First-principles data

* AlB₆N₄Sb₃ (space group Cm): PET-MAD-S 1.6 (machine-learned potential) (remark: without LO-TO splitting) highest phonon wavenumber at q = 0 (without LO–TO splitting) 1217 cm⁻¹
* Rb₄Sb₃Br₃ (space group Cm): PBE near-Fermi-level density of states (DOS, window half-width ≈ 0.2 eV) 0.511 states/eV per atom
* CsO (space group Immm): PET-OMat-S (machine-learned potential) mean atomic volume 27.5 Å3/atom [measured: volume = 26.11 Å³/atom (diffraction)]
* MnFePt2 (space group I-4m2), -1% uniaxial strain along [001]: PBE calculated VBM–CBM gap 0.00 eV
* Cd3FeC4O12 (space group P-1): r2SCAN magnetic moment 0.20 μB/atom
* indium (space group Pm-3m): SCAN (remark: doubtful) average band velocity magnitude at EF 14.33 10⁵ m/s
* In2AlGaO6 (space group R3), -3% biaxial strain in the (0001) plane: PBE total energy per atom referenced to zero strain 26.73 meV/atom, average in-plane stress (tensile positive) -13.09 GPa
* ordered Ge₀.₂₅Si₀.₇₅O₂ (space group C2), uniaxial strain ε = -1% along [010]: GLLB-SC effective mass of electrons 0.67 m_e
* Pb₃ZrSn₂O₉ (space group P4mm), in the Pb₃ZrTi₂O₉ lattice: HSE06 calculated VBM–CBM gap 3.49 eV
* ordered Zr₀.₂₅Hf₀.₇₅O₂ (space group P2/m): r2SCAN (remark: doubtful) effective mass of electrons 0.97 m_e
* ordered Sn₀.₃₇₅Ge₀.₆₂₅S₀.₅Se₀.₅, nanosheet: LDA calculated VBM–CBM gap 0.58 eV
* LiAuTe (space group Fddd): PBE formation energy from the elements -0.52 eV per atom